compound  space group  case  method  remark  result  expt.
TiCuAl4  P3m1  -  r²SCAN  -  resistivity times mean free path, ρλ (along c) 12.79 10⁻¹⁶ Ω m²  -
ordered SnS1.5Se0.5  Pm, No. 6  -  rVV10  -  lowest optical phonon at the zone centre (negative if imaginary) 63.74 cm⁻¹  -
MgAuZn2  I4/mmm, No. 139  on the lattice of MgPdZn2  PET-MAD-S 1.6 (machine-learned potential)  without LO-TO splitting  highest zone-center phonon frequency 293 cm⁻¹  -
LaInSe2  Amm2  -  r²SCAN  -  theoretical smallest direct gap 0.620 eV  -
NaSbO2  C2/c  -  PBEsol  doubtful: it relaxed to a cell whose proportions differ from the given one's by over 8%  lowest optical phonon at the zone centre (negative if imaginary) 69.65 cm⁻¹; mean electronic relative permittivity 4.683; long-wavelength refractive index (mean over directions) 2.164  -
ZrTiNbN3  P3m1  -  MACE-MPA-0 (machine-learned potential)  -  shear modulus (Hill average) 115.0 GPa; Young's modulus (Hill average) 301.8 GPa; elastic constant C11 411.6 GPa; elastic constant C12 180.2 GPa; elastic constant C13 215.8 GPa; elastic constant C33 371.7 GPa  -
CrB-type tantalum monoboride  -  +4.5% shear strain between [100] and [010]  revTPSS  -  density of states within about 0.2 eV of the Fermi level 0.207 states/eV per atom; mean Fermi velocity 6.638 10⁵ m/s  -
Al8Ga  I4/mmm  -  PBEsol  -  density of states within about 0.2 eV of the Fermi level 0.413 states/eV per atom  -
Y2ScInN4  Pmmm  -  DD-RSH-CAM  -  theoretical band gap 1.70 eV  -
ZnZr2Ti  P4/mmm, No. 123  -  PBEsol  doubtful: it relaxed to a cell whose proportions differ from the given one's by over 8%; without LO-TO splitting  highest zone-center phonon frequency 235 cm⁻¹  -
monoclinic Ba2BiTaO6  -  -  optB86b-vdW  -  theoretical band gap 2.52 eV  Ba2BiTaO6 (R-3): band gap = 3.2 eV (film, 40 nm, optical absorption)
Ca6InGaO2  Fm-3m  at 1 GPa  HSE06  -  density of states within about 0.2 eV of the Fermi level 0.583 states/eV per atom  -
SrMgAg5  I-4m2, No. 119  +0.75% uniaxial strain along [001]  PBEsol  -  density of states within about 0.2 eV of the Fermi level 0.397 states/eV per atom; energy relative to the unstrained cell 0.335 meV/atom; uniaxial stress, positive in tension 0.729 GPa  -
Ti3In  I4/mmm, No. 139  -  CHGNet 0.3.0 (machine-learned potential)  -  volume 18.2 Å³ per atom  -
ordered Sn0.125Si0.875  Amm2, No. 38  +0.75% uniaxial strain along [001]  PBEsol  -  lowest optical phonon at the zone centre (negative if imaginary) 55.43 cm⁻¹; mean lattice thermal conductivity at 300 K 38.21 W/(m K); mean lattice thermal conductivity at 300 K with a single isotope of each element 41.57 W/(m K)  -
Y2AgO2  I4/mmm, No. 139  -  r²SCAN  without LO-TO splitting  highest zone-center phonon frequency 525 cm⁻¹  -